{"formula": "SrAg2GeS4", "sg": "P3_221", "case": "(0001) facet", "xc": "r2SCAN+rVV10", "remark": "perhaps lowered by a distortion", "surface energy γ [J m-2]": 0.5}
{"formula": "Pt4ZnAl4Si3", "sg": "R3m", "case": "(0001) facet", "xc": "r²SCAN", "surface energy γ [J m-2]": 1.0}
{"formula": "Sr3TiO5", "sg": "P4/mmm", "xc": "r²SCAN", "calculated minimum direct band gap [eV]": 2.46}
{"formula": "GaSiS", "sg": "R-3m", "xc": "HSE06", "calculated energy band gap [eV]": 1.9}
{"formula": "Ba5Bi2O2", "sg": "P4/mmm", "case": "(1 0 2) facet", "xc": "r2SCAN+rVV10", "remark": "may be polar", "surface energy γ [J m-2]": 0.7}
{"formula": "Cs2AuI5", "sg": "I4mm", "xc": "r2SCAN+rVV10", "electron density-of-states effective mass [m_0]": 1.62, "hole density-of-states effective mass [m_0]": 1.97, "smallest vertical gap to the next band up among states near the conduction band edge [eV]": 2.26, "lightest principal electron mass [m_0]": 0.45, "electron effective mass in the heaviest direction [m_0]": 20.86, "energy separation between the CBM and the opposite-spin conduction band edge [eV]": 0.00}
{"formula": "Ni2Cu3Al3", "sg": "Pn-3m", "xc": "r²SCAN", "bulk elastic modulus [GPa]": 163}
{"formula": "Fe6Ge2P", "sg": "P-62m", "case": "(11-21) facet, slab: large", "xc": "r²SCAN", "fluorine adsorption energy calculated with the r²SCAN functional [eV]": -0.74}
{"formula": "Cs2AuTi9N12", "sg": "P-1", "xc": "r²SCAN", "calculated energy band gap [eV]": 0.0}
{"formula": "ScCoSi", "sg": "P-62m", "xc": "r²SCAN", "mean atomic volume [A^3/atom]": 15}
{"formula": "LaYO2(CN2)", "sg": "P2/m", "xc": "r2SCAN+rVV10", "mean atomic volume [A^3/atom]": 15}
{"formula": "Nb2Co2AlSb", "sg": "P-4m2", "xc": "r²SCAN", "mean atomic volume [A^3/atom]": 16}
{"formula": "BeV2O6", "sg": "C2", "xc": "r2SCAN+U", "remark": "the magnetic order is undecided", "net spin moment [μ_B/atom]": 0.0}
{"formula": "Sr2Pt2Al", "sg": "P2_1/c", "xc": "r²SCAN", "elongation ratio of the Wulff shape": 1.17, "Wulff shape flatness": 1.03, "dominant facet family's share of the equilibrium crystal shape (ECS) area [%]": 20, "average surface energy γ_avg of the Wulff particle [J m-2]": 0.86, "energy of formation for a particle 5 nanometres in size [eV/atom]": -0.801, "sphericity of the equilibrium crystal shape": 0.95}
{"formula": "TaWSi", "sg": "P-62m", "xc": "r²SCAN", "volumetric mass density [g cm⁻³]": 14.25, "energy above the convex hull of competing phases [meV/atom]": -29, "E_coh [eV/atom]": 7.31, "D(EF) [per eV per atom]": 0.28}
{"formula": "Ru2GeSi", "sg": "P21", "xc": "r²SCAN", "volumetric mass density [g cm⁻³]": 9.20, "energy above the convex hull of competing phases [meV/atom]": 12, "E_coh [eV/atom]": 5.74}
{"formula": "Nb6AsSeS6", "sg": "Pm", "xc": "r²SCAN", "mean atomic volume [A^3/atom]": 20}
{"formula": "MnAlSi", "sg": "P4/nmm", "xc": "r²SCAN", "shear modulus G [GPa]": 82, "E [GPa]": 204}
{"formula": "KMgAs", "sg": "P4/nmm", "case": "(1 0 0) facet, atoms: as cut", "xc": "r2SCAN+rVV10", "depth of the valence band maximum below the vacuum level in semilocal DFT [eV]": 4.12, "electron affinity (semilocal DFT) [eV]": 2.31}
{"formula": "SrTa2O6 (strontium metatantalate)", "sg": "Pnma", "xc": "HSE06", "calculated minimum direct band gap [eV]": 4.82, "calculated electronic band gap Eg with SOC included [eV]": 4.81, "volumetric mass density [g cm⁻³]": 7.63, "energy above the convex hull of competing phases [meV/atom]": -28, "experiment": "band gap 4.4 eV (orthorhombic), band gap 4.4 eV (powder, diffuse-reflection absorption spectroscopy)"}
{"formula": "YCu2O4", "sg": "C2/c", "xc": "r2SCAN+U+rVV10", "shear modulus G [GPa]": 73, "E [GPa]": 193}
{"formula": "BiTe", "sg": "R-3m", "case": "(0001) surface", "xc": "r²SCAN", "surface energy γ [J m-2]": 0.0}
{"formula": "Ca3Fe3SbSi2O14", "sg": "P321", "xc": "r2SCAN+U", "remark": "the magnetic order is undecided", "net spin moment [μ_B/atom]": 0.2}
{"formula": "SrAl12Sb6Se10", "sg": "I-43m", "xc": "r2SCAN+rVV10", "mean atomic volume [A^3/atom]": 28}
{"formula": "SbPS3", "sg": "P21/c", "case": "neutral Sb vacancy", "xc": "r2SCAN+rVV10", "change in net spin moment caused by a single vacancy [Bohr magnetons]": 1}
{"formula": "Sb3AsTe2", "sg": "P-3m1", "xc": "r2SCAN+D4", "mean atomic volume [A^3/atom]": 30}
{"formula": "TiTa6Fe6", "sg": "R-3m", "xc": "r²SCAN", "bulk elastic modulus [GPa]": 196}
{"formula": "Sc3W2Si4", "sg": "Pnma", "xc": "r²SCAN", "volumetric mass density [g cm⁻³]": 6.96, "energy above the convex hull of competing phases [meV/atom]": 45, "E_coh [eV/atom]": 5.83, "D(EF) [per eV per atom]": 0.55}
{"formula": "CaHf7S12", "sg": "C2", "xc": "r²SCAN", "net spin moment [μ_B/atom]": 0.0}
{"formula": "B4ON3F", "sg": "Pnma", "xc": "r2SCAN+rVV10", "bulk elastic modulus [GPa]": 65}
{"formula": "Si", "sg": "P-31m", "xc": "HSE06", "calculated minimum direct band gap [eV]": 1.65, "experiment": "Si (Fd-3m): smallest direct gap 3.4 eV (298 K, at Γ)"}
{"formula": "Ag3F2", "sg": "P6_3/mmc", "xc": "r²SCAN", "bulk elastic modulus [GPa]": 88}